Calculated properties

r2SCAN meta-GGA predicts that Cs6Y2ScAs3Se3 (space group P-62m) (remark: doubtful: so small a gap may close between the k-points) has a calculated band gap E_g of 0.10 eV.
r2SCAN+rVV10 predicts that a two-dimensional crystal of 1T-HfSe2 (space group P-3m1, #164) (4 ML) has a calculated direct gap E_g,dir of 1.745 eV. Experiment gives bulk HfSe2 (1T, P-3m1) a smallest direct gap of 2.02 eV (reflectivity).
DFT (PBE) gives a neutral vacancy on the hafnium sublattice (V_Hf) in anatase HfO2 (calculated in a cell of 30 atoms) a total magnetization of the cell of 4 Bohr magnetons and a max. atomic spin moment m_s of 0.528 Bohr magnetons.
PBE+D3(BJ) predicts that the (110) surface plane of tetragonal ordered LiCl0.5Br0.5 (space group P4/mmm, #123) (10.7-Å-thick slab) has an ionization potential of 6.88 eV.
DFT (PBE) predicts that Pd substituting for Ni (site 1 of 3) in Co2PtNi3Si6 (space group Pm) (16.7% Pd) has an electronic density of states near the Fermi level (within about 0.4 eV) of 0.285 states/eV per atom.
optB86b-vdW predicts that the (11-20) surface plane of hexagonal CaCuP (space group P6_3/mmc, #194) (8.0-Å-thick slab) (remark: doubtful: it includes the strain energy of another functional's geometry) has a surface energy of 1.30 J m-2.
revPBE predicts that a neutral indium antisite on the scandium site (In_Sc) in tetragonal ordered Sc0.25In0.75N (space group P4/mmm, #123) (biaxially strained by -3% in the (001) plane, supercell of 32 atoms, pure-element chemical potentials) (remark: doubtful: it includes the strain energy of another functional's geometry) has a defect formation energy of 4.17 eV.
DFT (PBEsol) predicts that a neutral Te vacancy (next to 1 Nb and 2 W) in a sheet of WNbTe4 (36-atom cell) has a workfunction of 4.99 eV.